Simulation summary

monoclinic MoBaP2O8 (C2/m, monoclinic) ((001) biaxial strain, ε = -0.8%) was studied in r2SCAN+rVV10 (remark: doubtful: differences from other cells or methods may come from unequal k-meshes, smearings or other settings), where its largest atomic spin magnetic moment equals 1.766 μB. In the lab, unstrained MoBaP2O8 (monoclinic yavapaiite-type, C2/m) shows an ordered moment of 1.42 μB (for Mo, 1.5 K, neutron powder diffraction).
Within PBE+U, monoclinic VMnAgF6 (C2, monoclinic) is found to have a largest atomic spin magnetic moment of 4.680 μB.
trigonal Mn2YbSb2 (P-3m1, trigonal) ((0001)-plane biaxial strain: -3%, cell clamped out of plane) was studied in PBE, where its largest atomic spin magnetic moment equals 4.021 μB. Experimentally, unstrained Mn2YbSb2 (trigonal CaAl2Si2-type, P-3m1) has an ordered moment of 3.6 μB (for Mn, neutron diffraction).
Within PBE, monoclinic H2PbCr2As2O10 (C2/m, monoclinic) is found to have a largest atomic spin magnetic moment of 2.817 μB.